Computed values

Within LDA (VWN), B1 In1 P2 (space group #187) is found to have a calculated band gap of 0.00 eV.

zinc-blende GaSb (space group #216) (+1.6% [001] uniaxial strain, lateral dimensions fixed) was studied in PBE, where its calculated band gap equals 0.00 eV. As measured, unstrained GaSb (ZnS type, F-43m) has a band gap of 0.7 eV (298 K).

Within r2SCAN, ordered Sc₀.₄In₀.₄Ga₀.₂N (space group #160) (uniaxially strained by +1% along [0001]) is found to have a calculated band gap of 1.38 eV.

Within PBEsol, Ge3 Ni5 (space group #15) (-3% isotropic strain within the (100) plane) is found to have a calculated band gap of 0.00 eV.

Se1 Zn1 (space group #186) (at the lattice parameters of ZnS) was studied in GW (G₀W₀@PBE), where its calculated band gap equals 3.20 eV. Experiment gives unstrained Se1 Zn1 (wurtzite, P63mc) a band gap of 2.8 eV (0 K, direct).

Hf1 Mg1 O7 Si2 (space group #5) (+1.2% isotropic strain within the (010) plane) was studied in HSE06@PBE, where its calculated band gap equals 6.63 eV.

NbGeO4 (space group Pc) (on the lattice of NbZrO4) was studied in PBE, where its calculated band gap equals 0.00 eV.

Li4InVO6 (space group Cm) (+0.5% biaxial strain in the (001) plane) was studied in LDA, where its calculated band gap equals 2.53 eV.

Within GFN1-xTB (tight binding), Mo3 Nb1 S6 Se2 (space group #6) (remark: doubtful: it relaxed to a cell whose proportions differ from the given one's by over 8%) is found to have a calculated band gap of 0.00 eV.

Within PBE, B6 Ca1 (space group #221) (at the lattice parameters of LaB₆) is found to have a calculated band gap of 0.00 eV. In the lab, unstrained B6 Ca1 (cubic hexaboride, Pm-3m) shows a band gap of 1.15 eV (single crystal, ARPES combined with RIXS and x-ray absorption).

Sc4AlN5 (space group Immm) (+4.5% biaxial strain in the (001) plane) was studied in HSE03, where its calculated band gap equals 1.01 eV.

ordered InGa₀.₅Al₀.₅S₃ (space group #187) was studied in PBEsol, where its calculated band gap equals 0.34 eV.

Within PBE+D3(BJ), Se (space group #152) is found to have a calculated band gap of 0.42 eV. Experiment gives it a band gap of 1.74 eV (hexagonal, 300 K).

ordered Hf₀.₂₅Zr₀.₇₅Se₂ (space group #166) (pressurized to 7.5 GPa) was studied in optB88-vdW, where its calculated band gap equals 0.00 eV.

Within PBE+D3(BJ), K4BePAs (space group R3m) is found to have a calculated band gap of 0.77 eV.

ordered LiTa₀.₅Nb₀.₅O₃ (space group #5) (-1% isotropic strain within the (100) plane) was studied in PBEsol, where its calculated band gap equals 3.71 eV.

Within HSE06@PBE, a sheet of Hg2 Mo1 O4 is found to have a calculated band gap of 3.53 eV.

griceite (LiF) (pressurized to 7.5 GPa) was studied in WC, where its calculated band gap equals 9.54 eV. Experimentally, LiF (Fm-3m) at ambient pressure has a band gap of 13.6 eV (direct).

CdMnSSe (space group Cm) (+1.2% shear strain between [010] and [001]) was studied in HSEsol, where its calculated band gap equals 2.27 eV.

Within PBEsol, Ga3AlO6 (space group Cm) is found to have a calculated band gap of 2.71 eV. As measured, Al0.5Ga1.5O3 (alloy, monoclinic beta, C2/m) has a band gap of 5.15 eV (film, XPS energy loss onset).

Within PBEsol, C3 Ge2 Si4 Zr1 (space group #156) is found to have a calculated band gap of 0.00 eV.

Within r²SCAN+D4, Al1 Ga2 Sb3 (space group #12) is found to have a calculated band gap of 0.00 eV.

Within HSE06@PBE, 2H-SiC (space group #186) ([0001]–[1-100] shear strain: +3.38%) is found to have a calculated band gap of 3.13 eV. As measured, unstrained SiC (P63mc) has a band gap of 3.33 eV (optical).

NaRuO2 (space group R-3m) (-4.5% uniaxial strain along [0001]) was studied in PBE, where its calculated band gap equals 0.00 eV.